Computed values

Within r2SCAN+D4, GeTe (P6_3/mmc) is found to have a formation energy of 0.06 eV/atom. Experimentally, GeTe (R3m) has a formation enthalpy of -49.6 kJ/mol, or -0.257 eV per atom (at 298 K).

Ca2ZrF8 (I-42m) was studied in DFT-r2SCAN, where its formation energy equals -4.15 eV/atom.

Within DFT-r2SCAN, TlBiF6 (Pmn2_1) is found to have a formation energy of -2.32 eV/atom.

Within DFT-r2SCAN, Na3Ni2OsO6 (C2/m) is found to have a formation energy of -1.48 eV/atom.

Within DFT-r2SCAN, Y2MnCo3 (C2/m) is found to have a formation energy of -0.10 eV/atom.

Within DFT-r2SCAN, LiMgNb2B6 (R3m) (no spin) is found to have a formation energy of -0.55 eV/atom.

Within DFT-PBE, AlAcO3 (Pm-3m) is found to have a formation energy of -3.25 eV/atom.

Within DFT-r2SCAN, BaCuZnAs2 (P4/nmm) is found to have a formation energy of -0.71 eV/atom.